Simulation summary

* monoclinic Sr2Ge4Sb3As (Cm): GGA-PBEsol (remark: without LO-TO splitting) highest Γ-point phonon frequency 190 cm-1
* orthorhombic Nb2O5 (niobium oxide) (Fdd2): r²SCAN (remark: doubtful: it relaxed to a cell whose proportions differ from the given one's by over 8%; without LO-TO splitting) highest Γ-point phonon frequency 1000 cm-1 [observed: Nb2O5 (H, P2/m): highest zone-centre phonon = 995 cm⁻¹ (298 K)]
* tetragonal intermetallic Mg6CuAg (I4/mmm): PET-OMat-S (machine-learned potential) (remark: without LO-TO splitting) highest Γ-point phonon frequency 244 cm-1
* Y2ZnPt3 (R-3m): HSE (remark: without LO-TO splitting) highest Γ-point phonon frequency 246 cm-1
* L12 Fe3Pt (Pm-3m), -2.4% biaxial strain in the (110) plane: HSE (remark: without LO-TO splitting) highest Γ-point phonon frequency 269 cm-1
* rhombohedral intermetallic V4Cr (R-3m), strained +2.25% in shear between [11-20] and [0001]: r²SCAN (remark: without LO-TO splitting) highest Γ-point phonon frequency 279 cm-1
* tetragonal intermetallic Pt3Ni2Au (P4/mmm): EAM (force field) (remark: without LO-TO splitting) highest Γ-point phonon frequency 236 cm-1
* tetragonal Al2SiTe (I-42d): PBE0 (remark: without LO-TO splitting) highest Γ-point phonon frequency 477 cm-1
* tetragonal intermetallic MgZrZn (P4/nmm), +3.6% equibiaxial strain in (001), other strain components zero: HSE (remark: without LO-TO splitting) highest Γ-point phonon frequency 202 cm-1
* orthorhombic MgSiPSb (I2_12_12_1): HSE (remark: without LO-TO splitting) highest Γ-point phonon frequency 449 cm-1
* orthorhombic CuLi4NI2 (Immm): LDA (remark: without LO-TO splitting) highest Γ-point phonon frequency 682 cm-1
* tetragonal intermetallic Ta2Co (I4/mcm), -3% equibiaxial strain in (001), other strain components zero: r²SCAN (remark: without LO-TO splitting) highest Γ-point phonon frequency 347 cm-1
* monoclinic Lu4S4TeSe (C2/m), with the lattice vectors of Y4S4TeSe: GGA-PBEsol (remark: without LO-TO splitting) highest Γ-point phonon frequency 301 cm-1
* AuAgCl6 (R-3), -1.5% biaxial strain in the (0001) plane, other dimensions held: N12 (remark: without LO-TO splitting) highest Γ-point phonon frequency 301 cm-1
* tetragonal intermetallic WMo8 (I4/mmm), ε_biax = +1.2% in the (100) plane: EAM (force field) (remark: without LO-TO splitting) highest Γ-point phonon frequency 250 cm-1
* monoclinic YTaO4 (yttrium tantalum oxide) (C2/m): PET-OMat-S+D3(BJ) (machine-learned potential) (remark: without LO-TO splitting) highest Γ-point phonon frequency 843 cm-1 [observed: YTaO4 (C2/c): highest zone-centre phonon = 825 cm⁻¹ (powder, Raman at room temperature)]